Computed values

| Crystal | Symmetry | Case | Functional | Remark | Result | measured |
|---|---|---|---|---|---|---|
| CdCrO4 | Cmcm | - | HSE | - | calculated band gap 3.5 eV | - |
| Y5BS4 | I4/m | - | r²SCAN+rVV10 | - | volume 21 Å³/atom | - |
| monoclinic Al7BN8 | Cm, #8 | selenium in an interstitial position (Se_i) | r²SCAN, against HSE06's band edges | - | defect's donor level, below the conduction-band bottom 3.35 eV; defect's acceptor level, above the valence-band top 2.73 eV; defect's deepest level, from the nearer band edge 2.36 eV | - |
| Ni6AlGe | P4/mmm | (111) surface | r²SCAN | - | work function 4.6 eV | - |
| chalcopyrite silver aluminum disulfide | - | - | HSE | - | calculated band gap 3.1 eV | band gap 3.13 eV (single crystal, room-temperature gap) |
| tetragonal Au2Sr5O8 | I4/mmm, #139 | (101) slab | r²SCAN+rVV10 | - | surface energy 1.0 J/m2 | - |
| triclinic W3TeO12 | P1, #1 | - | r²SCAN | no self-trapped carrier was found | electron self-trapping energy 0.00 eV | - |
| monoclinic Ru3Ca2O8 | C2/m, #12 | neutral missing oxygen atom (v_O), O-rich | r²SCAN | - | defect formation energy 3.3 eV | - |
| triclinic Ni6O7 | P-1, #2 | - | r²SCAN | - | bulk modulus 182 GPa | - |
| TbRhCd2 | Cmcm | - | r²SCAN+rVV10 | - | elongation of the equilibrium shape 1.09; flatness of the equilibrium shape 1.04; mean surface energy of the equilibrium shape 1.30 J/m²; formation energy of a 5 nm particle -0.305 eV per atom | - |
| tetragonal AgBaO2 | P4/mmm, #123 | - | r²SCAN | - | calculated band gap 0.0 eV | - |
| In7IrSe20 | P1 | (110) surface | r²SCAN+rVV10 | - | surface energy 0.2 J/m2 | - |
| BaCa23Sn4O32 | Cmmm | (001) surface | r²SCAN | - | surface energy 0.7 J/m2 | - |
| titania-II | Pbcn, #60 | - | r²SCAN+rVV10 (on a learned potential's structures, which DFT didn't relax again where its forces were small, with any size correction from that potential's own relaxations) | here with no correction for the supercell's size | migration barrier for O by vacancies in all three directions 1.56 eV | - |
| wolframite-type nickel(II) tungstate | - | - | the spin-polarised Bethe-Salpeter equation (on G0W0's levels from HSE06) | - | energy of the lowest d-d exciton by the Bethe-Salpeter equation 0.79 eV | - |
| BaCu9Si4 | I4/mcm | (001) surface | RPBE | - | adsorption energy of H by RPBE -0.08 eV | - |
| tetragonal Nb5Si3 (pentaniobium trisilicide) | I4/mcm, #140 | (111) slab | GGA-PBEsol | - | surface energy 2.8 J/m2 | - |
| Nb4NiSn2 | I4/mcm | - | r²SCAN | - | calculated band gap 0.0 eV | - |
| trigonal Sc2O | P-3m1, #164 | - | r²SCAN | - | volume 15 Å³/atom | - |
| cubic ordered CdTe0.75Se0.25 | P-43m, #215 | - | r²SCAN with spin-orbit coupling | - | valley splitting of the valence edge in r2SCAN 0.000 meV | - |
| orthorhombic CuLu2KS4 | Cmcm, #63 | - | an optimally tuned hybrid with spin-orbit coupling | - | calculated band gap 2.7 eV | - |
| CuCr2Te4 | Fd-3m | - | r²SCAN | - | shear modulus 23 GPa; Young's modulus 61 GPa | - |
| tetragonal PbAu3Pd4 | I4/mmm, #139 | - | r²SCAN | - | volume 17 Å³/atom | - |
| tetragonal Hg3Hf5 | I4/mcm, #140 | - | r²SCAN | - | density 14.61 g/cm³; energy above competing phases 100 meV/atom; cohesive energy 4.21 eV/atom; states at Fermi level 0.85 per eV per atom | - |